At the PBE+D3(BJ) level, WVS₂Se₂ [P3m1, No. 156] (+2% biaxial strain in the (0001) plane) shows a magnetization M of 0.14 Bohr magnetons per atom.
According to CHGNet 0.3.0 (machine-learned potential), MnTe (manganese telluride) [Cmcm, No. 63] (+3% biaxial strain in the (001) plane) (remark: doubtful) has an elastic strain energy of 11.23 meV atom⁻¹ and an average in-plane stress (σxx + σyy)/2 (tensile > 0) of 2.622 GPa.
According to SevenNet-l3i5 (machine-learned potential), CoPtPdNi [Cmmm] (+0.5% uniaxial strain along [001]) has a cell volume per atom of 13.5 Å^3/atom.
According to PET-OMat-S (machine-learned potential), intermetallic Re₃Co₃Pt₂ [P6̄m2, No. 187] has an elastic tensor component C44 of 104.3 GPa.
According to GGA-PBEsol, La₂NiAlO₆ (lanthanum nickel aluminum oxide) [R3̄, No. 148] has a calculated E_gap of 0.00 eV.
At the GGA-PBE level, Cd₂WMoO₈ (cadmium tungsten molybdenum oxide) [P2, No. 3] shows a G_Hill of 22.81 GPa, a Young's modulus E in the Hill approximation of 63.85 GPa, a Hill-averaged Poisson ratio of 0.400, a vL (polycrystal) of 4.505 km s⁻¹ and a polycrystalline transverse sound velocity of 1.843 km s⁻¹.
At the HSE06 hybrid DFT level, TiO2-II [Pbcn] (-3% uniaxial strain along [010]) shows a calculated E_gap of 4.03 eV. In experiments on TiO2 (Pbcn), the band gap is 3.18 eV (powder, nanostructure, valence-loss EELS and UV-VIS diffuse reflectance).
At the revTPSS level, intermetallic Mg₂PdZn [P4/mmm, No. 123] (-0.5% uniaxial strain along [001]) shows a cell volume per atom of 16.3 Å^3/atom.